DFT results

At the DFT (PBEsol) level, Zn2SnS2Se [P3m1, trigonal] (remark: doubtful) shows an average electron effective mass of 0.15 m_e. According to DFT (PBEsol), Cu2Co2PtNi [P4/mmm] (+1% biaxial strain in the (001) plane) has a net spin moment of 0.68 μ_B/atom. At the DFT (PBEsol) level, gamma′-Fe3PdN shows a softest optical mode frequency at q = 0 (negative if unstable) of 156.2 cm^-1. At the DFT (r2SCAN) level, AgZn3InS5 [P1, triclinic] (P = 3 GPa) shows a computed direct band gap of 1.857 eV. According to hybrid DFT (HSE06), Ge8SiC [Imm2, orthorhombic] has an E_f of 0.29 eV/atom. According to CAM-B3LYP, Cu2CdGeS2Se2 [Fmm2, orthorhombic] ((001) in-plane biaxial strain of -3.6%) has a computed direct band gap of 3.955 eV, an E(ε) − E(0) of 16.79 meV atom⁻¹ and a mean in-plane stress σ∥ (positive = tensile) of -3.499 GPa. At the DFT (r2SCAN) level, NbSi [Cmcm] shows an E_f of -0.61 eV/atom. At the hybrid DFT (HSE06) level, ScMo2Al4 [I4/mmm] shows a DOS near EF (about ±0.2 eV) of 0.335 states/eV per atom. According to DFT (r2SCAN), ordered Hf2AlSi1.5Ge0.5 [Cm, monoclinic] has a mean interatomic distance between silicon and its 9 nearest neighbouring atoms of 2.678 angstrom and a mean interatomic distance between germanium and its 9 nearest neighbouring atoms of 2.700 angstrom. At the DFT (PBEsol) level, GaAl2BN4 [P3m1, trigonal] (remark: without LO-TO splitting) shows an ω_max(Γ) of 1095 cm^-1. According to hybrid DFT (HSE06), ordered MgAs0.5P3.5 [P1, triclinic] has a computed direct band gap of 1.231 eV. At the r2SCAN-L level, Ti2PtPdGa2 [P-6m2] (at 12 GPa) shows a DOS near EF (about ±0.2 eV) of 0.581 states/eV per atom. According to rev-vdW-DF2, Al4N3P [P3m1, trigonal] has an E_f of -1.12 eV/atom. At the r2SCAN-L level, AlGaAsSb [Cc] shows an E_f of -0.36 eV/atom. At the MACE-MPA-0 (machine-learned potential) level, hexagonal delafossite YCuO2 ((0001) in-plane biaxial strain of +1%) shows an atomic volume of 16.1 Å3/atom. At the DFT (LDA) level, Pb2SnBr6 [R-3m, rhombohedral] (P = 1 GPa) shows a softest optical mode frequency at q = 0 (negative if unstable) of 21.15 cm^-1. At the DFT (PBEsol) level, LaAu2Si2 [I4/mmm, tetragonal] shows an atomic volume of 19.0 Å3/atom. When it is measured, the volume is 19.15 Å³/atom (diffraction). At the SevenNet-0 (machine-learned potential) level, CoNiGeSi [Pmc21, orthorhombic] (remark: without LO-TO splitting) shows an ω_max(Γ) of 357 cm^-1. According to hybrid DFT (HSE06), HfCo2Al [I4/mmm, tetragonal] (remark: doubtful) has an atomic volume of 14.7 Å3/atom. At the SevenNet-0 (machine-learned potential) level, Co5In [P-62m] shows a C44 of 55.82 GPa, a Poisson's ratio (Voigt–Reuss–Hill average) of 0.338, an isotropic aggregate VP of 4.302 km/s, a vt (polycrystal) of 2.127 km/s and a Debye temperature (elastic) of 306.0 K. According to hybrid DFT (HSE06), KLi2P [R3m] (remark: doubtful) has a hole eff. mass (directional harmonic avg.) of 0.571 m_e. At the HSEsol+SOC level, TiNb2Al2 [P4/mbm, tetragonal] shows a DOS near EF (about ±0.2 eV) of 0.504 states/eV per atom. At the r2SCAN+D3(BJ)-ATM level, Y3CuO6 [P-1] (remark: doubtful) shows a hole eff. mass (directional harmonic avg.) of 1.412 m_e. According to DFT (LDA), Ca2Rh2Hg [Immm, orthorhombic] has a DOS near EF (about ±0.2 eV) of 0.700 states/eV per atom. According to DFT (PBEsol), AlAgCu2 [P4mm, tetragonal] has a compression modulus of 135 GPa. According to PET-OMAD-S (machine-learned potential), AgAlS2 [P3m1] (+1% biaxial strain in the (10-10) plane) has a softest optical mode frequency at q = 0 (negative if unstable) of 46.11 cm^-1. At the GAM level, δ-GaSe [P63mc, hexagonal] (ε_[1-100] = +1%, uniaxial) shows a computed bandgap energy of 1.02 eV. In the lab, GaSe (P63mc) shows a band gap of 2.3 eV (film, 3 layers, 77 K, scanning tunnelling spectroscopy). At the HSE03+SOC level, TiMo3C2P2 [P3m1, trigonal] shows a computed bandgap energy of 0.00 eV. According to PET-MAD-S 1.6+D3(BJ) (machine-learned potential), NaIF6 [R-3, rhombohedral] has an E_f of -2.03 eV/atom. According to DFT (r2SCAN), Sr5MgS6 [C2/m] (+2.4% uniaxial strain along [010], other dimensions held) has a softest optical mode frequency at q = 0 (negative if unstable) of 52.14 cm^-1. At the optB88-vdW level, Sr2CN2F2 [P-3m1, trigonal] (ε_[1-100] = +0.5%, uniaxial) shows a computed direct band gap of 3.764 eV. According to DFT (PBEsol), AgIn2PS2 [I-4m2, tetragonal] (remark: without LO-TO splitting) has an ω_max(Γ) of 322 cm^-1.